DFT results

crystal & symmetry & system & method & remark & result & experiment \\
\hline
pentlandite Co$_{9}$S$_{8}$ & - & - & r2SCAN & - & electronic density of states near the Fermi level (within about 0.4 eV) 0.410 states/eV per atom & - \\
rhombohedral InGa$_{4}$P$_{5}$ (indium gallium phosphide) & R3m & (11-20) face, 3.9 Å thick & PBEsol & - & E$_{surf}$ 0.63 J/m2 & - \\
Ge$_{4}$H & - & free-standing 2D crystal & PBEsol & - & ionization potential 4.38 eV & - \\
Au4PbSiP4 & Amm2 & - & PBE & - & atomic volume 21.0 Å^3/atom & - \\
hexagonal HfTaN$_{2}$ (hafnium tantalum nitride) & P-6m2 & (11-20) face, 6.1 Å thick & PET-OMat-S (machine-learned potential) & - & E$_{surf}$ 2.04 J/m2 & - \\
tetragonal SrAuSi$_{3}$ (strontium gold silicide) & I4mm & (100) face, 6.6 Å thick & BLYP & - & work function φ 3.58 eV & - \\
MgCd2C3N6 & C2/m & (010) surface, 15.5 Å film & HSE06@PBE & - & CBM depth below vacuum 2.32 eV & - \\
Heusler TiFe2Sn & Fm-3m & (110) surface, 8.4 Å film & PBEsol & doubtful & electronic density of states near the Fermi level (within about 0.2 eV) 1.137 states/eV per atom & - \\
Ta$_{3}$AlC$_{2}$ MAX phase & - & W substituting for Ta (WTa) (6-fold site), 16.7% W doping & r2SCAN & - & unit-cell parameter a 3.084 Å; lattice constant c 19.13 Å; ⟨d$_{NN}$⟩ (dopant site, 6-fold coordination) 2.185 Å; change in average atomic volume -0.848 % & - \\
monoclinic In$_{3}$Ga$_{2}$Te$_{3}$Se$_{2}$ & C2/m & - & PBE & - & formation energy per atom -0.31 eV per atom & - \\
trigonal InGa$_{3}$N$_{4}$ (indium gallium nitride) & P3m1 & C substituting for N (CN) (site 3 of 4), 25% C doping & PBE & doubtful & total spin magnetic moment of the cell 0.180 μ_B; highest spin magnetic moment among all atomic sites 0.079 μ_B & - \\
tetragonal MnFeTe$_{2}$ (manganese iron telluride) & P-4m2 & - & rev-vdW-DF2 & - & magnetic moment 0.95 μB/atom & - \\
(110)-oriented zinc-blende GaAs surface & F-43m & 8.0 Å thick & LAK & - & ionization potential 5.27 eV & ionisation energy 5.47 eV ((110) face, 300 K, photoelectric threshold) \\
trigonal WSSe & P3m1 & Cl substituting for Se (ClSe) (site 1 of 4), 1 out of 12 & PBE+D3(BJ) & - & energy of substitution 1.09 eV & - \\
cubic LuCu$_{5}$ intermetallic & F-43m & - & r2SCAN & - & unit-cell parameter a 6.905 Å & a = 6.97 Å (powder) \\
tetragonal GaBAs$_{2}$ & P-4m2 & Si substituting for B (SiB), 1 out of 8 & PBE & - & unit-cell parameter a 3.755 Å; lattice constant c 5.437 Å; ⟨d$_{NN}$⟩ (dopant site, 4-fold coordination) 2.439 Å; change in average atomic volume 3.025 % & - \\
rhombohedral HfZrWMo$_{3}$ intermetallic & R3m & neutral Mo antisite on the Hf site (MoHf), 24-site supercell, all Δμ = 0 relative to the elemental phases & PBEsol & - & E$_{f}$ 1.74 eV & - \\
monoclinic Nb$_{2}$Se$_{3}$SBr$_{4}$ & Cm & - & PBE+D3(BJ) & - & mean Se NN distance 2.255 Å; mean S NN distance 2.170 Å & - \\
tetragonal LaIrSi$_{3}$ (lanthanum iridium silicide) & I4mm & (100) face, 8.5 Å thick & LDA & - & work function φ 4.40 eV & - \\
monoclinic Ti$_{2}$C (titanium carbide) & C2/m & P substituting for C (PC), 1 out of 12 & PBE & - & energy of substitution 0.62 eV & - \\
hexagonal WPb$_{2}$ intermetallic & P6$_{2}$22 & - & PBE & - & electronic density of states near the Fermi level (within about 0.2 eV) 0.676 states/eV per atom & - \\
trigonal Ti$_{2}$InN$_{3}$ (titanium indium nitride) & P-3m1 & - & SevenNet-0 (machine-learned potential) & - & atomic volume 10.7 Å^3/atom & - \\
orthorhombic Ba$_{3}$P$_{4}$ (barium phosphide) & Fdd2 & (010) face, 18.3 Å thick & PBE & - & ionization potential 2.84 eV & - \\
monoclinic Ta$_{3}$NbO$_{10}$ (tantalum niobium oxide) & Pm & - & r2SCAN & - & density 5.464 g/cm3; mean NN distance 1.859 Å; cell length b 3.563 Å; lattice constant c 12.12 Å; angle β between the conventional lattice vectors a and c 90.01 deg; Ta–neighbour distance averaged over the 5 closest atoms 1.927 Å & - \\